| Formula | Symmetry | Case | Functional | Remark | Result | experiment |
|---|---|---|---|---|---|---|
| amorphous HfO2 with 6.7 OH per nm², carrying the product of O-H* + MoO2Cl2 → O-MoO2Cl* + HCl | - | reaction MoO2Cl* + H2 → MoHOCl(OH)*, cell footprint 1.19 nm², gas pressure set to 10 Pa | transition-state theory on HSE06-D3(BJ)//r2SCAN+rVV10 | not checked against measurements; a lower path may exist; one patch of a glass that a learned potential made; the product can fall back, so it assumes a further step that takes 1 s; with estimated vibrations | log10 of the site-normalized net reaction rate in s⁻¹ at 150 °C, with competing channels neglected -15.2; log10 of the site-normalized net reaction rate in s⁻¹ at 250 °C, with competing channels neglected -14.5; log10 of the site-normalized net reaction rate in s⁻¹ at 350 °C, with competing channels neglected -14.1; log10 of the site-normalized net reaction rate in s⁻¹ at 450 °C, with competing channels neglected -13.8 | - |
| adlayer of atomic C on Al-terminated γ-TiAl(110) | - | lateral cell area: 1.37 nm² | rev-vdW-DF2 | not checked against measurements; the surface itself rearranges; lies above a mixture of thinner and denser layers in rev-vdW-DF2 | average formation energy per adsorbate with respect to CH4 and H2 gases, 4.4 adsorbates/nm² 1.39 eV; average formation energy per adsorbate with respect to CH4 and H2 gases, 6.6 adsorbates/nm² 1.38 eV | - |
| bare Ru(0001) | - | reaction AcOH → C2H3O2* + H* (by C-H scission; AcOH = acetic acid), 1.01 nm² cell, gas at 10 Pa | transition-state theory on optB88-vdW//r2SCAN+rVV10 | r2SCAN+rVV10 missed its lab check on sticking probabilities | lg(k/s⁻¹) for the reaction starting from the adsorbed state, 250 °C 6.2 | - |
| substitutional chlorine impurity (Cl_O) in an amorphous oxide of In and Zn in the atomic ratio 1:3 | - | O site originally coordinated by three In (2.08, 2.11, 2.35 Å) and one Zn (2.15 Å), E_F at the CBM, relative to ½Cl2 and ½O2 | HSE | a learned potential made the glass; not checked against measurements; one site in one model | defect formation energy E^f[X^q] for q = +1 1.46 eV | - |
| polar o-Hf0.5Zr0.5O2 co-doped on the cation sublattice with Y (12.5%) and Nb (12.5%) | - | fully relaxed, one Hf12Zr12Y4Nb4O64 SQS, uniform switching through the tetragonal P4_2/nmc structure | LDA | the same calculation in r2SCAN+rVV10 missed its lab check; real films switch at far lower fields | homogeneous-switching coercive field from the path's steepest slope, forward 9.3 MV/cm; ideal coercive field from the steepest point of the switching energy profile, backward 10.6 MV/cm | - |
| wurtzite AlN | P63mc | As on Al's site, neutral, 1e20 defects/cm³ | PBEsol (partly with r2SCAN force constants) + T-matrix and Boltzmann transport | the same calculation in r2SCAN missed its lab check | average defect scattering rate of 2 THz phonons from the force-constant difference alone 2.7 ns⁻¹; average defect scattering rate of 3 THz phonons from the force-constant difference alone 27 ns⁻¹; average defect scattering rate of 4 THz phonons from the force-constant difference alone 200 ns⁻¹; average defect scattering rate of 6 THz phonons from the force-constant difference alone 100 ns⁻¹; average defect scattering rate of 8 THz phonons from the force-constant difference alone 95 ns⁻¹; average defect scattering rate of 12 THz phonons from the force-constant difference alone 95 ns⁻¹ | - |
| H12Si108 model of a-Si:H with 10% H | - | reaction Si-Si + H2 → Si-H + H-Si of one molecule with one Si-Si bond, lowest value found among bonds of this type | PBE0-D3(BJ) on r2SCAN+rVV10 geometries | barely checked against measurements; a learned potential made the glass; some cells of the glass have a lower form; probably about 0.2 eV too low, to judge by coupled cluster on molecules | energy of the activated complex relative to the free gas and the bare glass 0.88 eV | - |
| gas-phase dissociative ionization e⁻ + Ge(vinyl)2 → Ge(vinyl) + C2H3⁺ + 2 e⁻ | - | - | B2GP-PLYP-D3(BJ)//ωB97X-D3(BJ) | not checked against measurements | thermochemical onset at 0 K 11.85 eV | - |
| the gas-phase reaction SiI4 → SiI3 + I | - | - | PBE0-D3(BJ) | - | initial-state Si-I bond length for the ligand that is lost 2.431 Å; Wiberg-Mayer bond order to the leaving group (total) 0.96; relaxed stretching force constant of the bond being broken 180 N/m; q_Bader(leaving ligand) in the reactant -0.51 e; non-ZPE-corrected dissociation energy to fragments in their unrelaxed geometries 296 kJ/mol | - |
| F-terminated m-ZrO2(-111) (18.0 F nm⁻²) | - | ligand transfer F* + SiCl2(CH3)2 → Cl* + SiFCl(CH3)2, which hands Cl to a top Zr atom (originally bonded to 5 F and 3 O), A = 1.33 nm² per surface cell | r2SCAN+rVV10 | not checked against measurements; the starting site has a lower form; the surface is metastable, as it has a lower form | adsorption energy of the reactant in the initial state, negative when bound -0.56 eV; energy of reaction from the isolated reactants to the adsorbed products, without desorption -0.49 eV; ΔE (separated reactants → separated products, most stable surface structure found) -0.07 eV | - |
| HfZrO4 (HZO) | P-1, triclinic | Fe in an interstitial position (Fe(i)), chemically ordered alloy | r2SCAN with HSE06 band edges | a lower state may be missing; such peaks were too low in GaN | PL peak position for radiative hole capture by the +1 charge state 1.69 eV | - |
| pristine TiN(100) | - | N atom (in C2H6N; bonded to 2 C, and to Ti of the surface) of the adsorbed product of the step HfCp(NMe2)3 → Hf(C5H5)(NMe2)2* + NMe2*, θ = 0.86 nm⁻² | RPBE ΔSCF on r2SCAN+rVV10 geometries | its lab check passed, but had no case like this; the program warned about the relaxation's electronic state; the product may have lower forms; the hole is probably overscreened in this small cell | N 1s core-electron binding energy (CEBE) from E_F on a scale anchored to one measured line 397.94 eV; ΔE_B(N 1s) relative to the substrate line 0.72 eV | - |
| an extra Mo atom in organosilicate glass (SiCOH) with two methyl groups to three Si | - | charge +1, Fermi level at mid-gap, mean over cells' lowest sites | DD-PBE0 on r2SCAN geometries | not checked against measurements; the glass is a bond-switching model | solution energy referenced to the isolated Mo atom -1.45 eV | - |
| rutile tin dioxide | - | Ti dopant on a Sn site (Ti(Sn)), charge +1, spin 1/2, about C2v symmetry, nucleus: O with 2 Sn at 2.20 Å and 1 Ti at 2.21 Å, with the most spin | r2SCAN on HSE06 geometries | - | C_Q(¹⁷O) -8.68 MHz; site spin magnetisation (Voronoi-cell integration) 0.684 electrons | - |
| an extra Cu atom in amorphous TeO2 | - | charge +1, mean over cells | HSE06 on r2SCAN geometries | not checked against measurements; a learned potential made the glass | E_m for migration 10 Å away from the lowest-energy site 0.95 eV | - |
| perovskite SrTiO3 with 4 Sr replaced by Ca in a supercell of 8 formula units | - | one quasi-random cell, (001) film at +1% biaxial strain, space group Pm | DD-PBE0 on r2SCAN+rVV10 geometries | not checked against measurements; for one orientation of the dopants | calculated bandgap energy 3.69 eV | - |
| α-cristobalite SiO2(101) with 4.9 single silanols per nm² | - | etch step (*O)3Si(CH3) + H(g) → (*O)3Si(CH2•) + H2(g) (H• taking H), 1.63 nm² cell | HSE06-D3(BJ)//r2SCAN+rVV10 with a ωB97M-V cluster correction | r2SCAN+rVV10 missed its lab check on barriers; semilocal DFT tends to lower or remove radicals' barriers | activation energy from the adsorbed state 0.51 eV; transition state energy E_TS referenced to the free reactants 0.49 eV; backward activation energy E_a,b (adsorbed products as reference) 0.52 eV; overall energy barrier (largest increase from any state to a subsequent one, including desorption) 0.51 eV | - |
| elementary step SiHOC(CH3)(CHC(CH3)(O))* → SiOC(CH3)(CHC(CH3)(O))* + H* over the Co/Si-terminated CoSi(100) slab | - | - | r2SCAN+rVV10//rev-vdW-DF2 | not checked against measurements; the slab's lower magnetic state isn't used | reaction energy for separately adsorbed reactants and products 0.32 eV | - |
| Br-terminated Ge(111) | - | reaction H2(g) + Br* → H* + HBr(g) (exchange with a surface group; the two bonds swap partners) at a surface Ge atom, lateral cell area of 1.25 nm² | RPBE//r2SCAN+rVV10 | not checked against measurements; a higher saddle may lie on the way | activation energy from the adsorbed state 1.28 eV; relative energy of the transition state (zero = separated reactants) 2.26 eV; energy barrier of the reverse surface reaction, from adsorbed products 1.91 eV; overall energy barrier including desorption (largest rise from any state to a later one) 2.26 eV | - |
| amorphous InGaZnO4 | - | O atom (bonded to 2 In, 1 Ga and 1 Zn; 3.86 Å from the defect) at interstitial H (charge -1; as H on metal; nearest metals Zn at 1.6 Å, Zn at 1.7 Å, Ga at 2.5 Å, Ga at 2.8 Å and In at 3.5 Å) | LAK on r2SCAN geometries | such values missed their lab check; a learned potential made the glass; usually not the lowest form at this charge; includes a lasting rearrangement of the glass | ¹⁷O quadrupolar coupling constant C_Q 1.44 MHz | - |
| W (tungsten) | Pm-3n, cubic | O in an interstitial position (O(i)), at 1 bar O2, assuming no compound formation | r²SCAN | this method missed its lab check on heats of solution; beyond the dilute limit, so only a formal value | log10 of the oxygen solubility (atoms per host atom) at 100 °C -0.6 | - |
| 180° domain boundary on (10-10) in wurtzite ZnO | - | IDB* zigzag inversion domain boundary, +2% biaxial strain perpendicular to the c axis | r2SCAN+rVV10 | not checked against measurements; small changes of the gap are unreliable | calculated bandgap energy (of a single domain, on the supercell's k-mesh) 1.23 eV; calculated bandgap energy (with the walls, on the supercell's k-mesh) 1.22 eV; ΔE_v (relative to single domain) 0.03 eV; CBO relative to a single domain 0.02 eV | - |
| gaseous InF2(OH) | - | name: difluoro(hydroxo)indium | ωB97M-V//ωB97X-D3(BJ) | - | In 5s character of the excess-electron orbital in the relaxed anion 46 %; In 5p character of the excess-electron orbital in the relaxed anion 21 %; F 2p character of the excess-electron orbital in the relaxed anion 13 %; O 2p character of the excess-electron orbital in the relaxed anion 10 %; portion of the geometry-optimised anion's extra-electron orbital falling outside the shells occupied in the free atoms 8 %; RMS radius of the excess-electron orbital in the relaxed anion 1.9 Å | - |
| cubic BAs | F-43m | interstitial Si | HSE | - | nearest-neighbor Si-B distance (charge state +2) 2.07 Å; nearest-neighbor Si-B distance (charge state 0) 1.89 Å; nearest-neighbor Si-B distance (charge state -1) 1.95 Å | - |
| a free-standing (010) film of 3 cation layers cut from θ (C2/m) Al2O3 | - | indexed on a 11.8 × 2.9 × 5.6 Å cell, bare | r2SCAN on r2SCAN+rVV10 geometries | not checked against measurements | energy of the crystal that it was cut from relative to the bulk α (corundum, R-3c) phase 54.6 meV per cation | - |
| gas-phase dissociation Hf(vinyl)4 → Hf(vinyl)3 + C2H3 | - | - | B2GP-PLYP-D3(BJ)//ωB97X-D3(BJ) | not checked against measurements | ΔE_diss(0 K) 3.80 eV | - |
| gaseous InH(NEtMe) | - | name: (ethylmethylamido)hydridoindium | ωB97X-D3(BJ) | - | In–H distance (center to ligand) 1.764 Å; R_In–N 2.035 Å; angle H-In-N 112 deg | - |
| AlP (aluminum phosphide) | F-43m, cubic | perfect 60° dislocation, Burgers vector 1/2⟨110⟩, line along ⟨110⟩, glide plane (111), core structure: shuffle set, with a fivefold column, dipole array with cores 18 Å apart | r²SCAN | not checked against measurements | θ_min at the P core 71 deg; max. bond angle, P dislocation core 144 deg; min. ΔV_Voronoi/V_bulk, P core -8.6 %; max[(V_Voronoi − V_bulk)/V_bulk] over atoms at the P core 9.0 % | - |
| single Ru adatom on the Cu(100) surface whose outermost layer is one-quarter Ag | - | - | r2SCAN+rVV10 | this method missed its lab check on metal adatoms; the adatom is metastable, as it's lower once it enters or rearranges the surface; the added element's arrangement is assumed | E_b of the adatom relative to the free atom (negative = bound) -3.598 eV | - |
| gas-phase dissociative electron attachment e⁻ + SiMe3(NEt2) → SiMe3⁻ + NEt2 | - | - | ωB97M-V//ωB97X-D3(BJ) | not checked against measurements | thermochemical onset at 0 K 3.18 eV | - |
| aqueous-phase SiH2(OH)-SiH2PH2 | - | prior to attack on the bond marked by the dash | B3LYP-D4/C-PCM | - | Si–Si_LG distance (LG: leaving group) 2.347 Å | - |
| CaF2-type platinum dialuminide | - | - | r2SCAN+rVV10//rev-vdW-DF2 | - | E_form -0.93 eV per atom | formation enthalpy = -252 kJ/mol (quoted from the de Boer and Pretorius compilations) |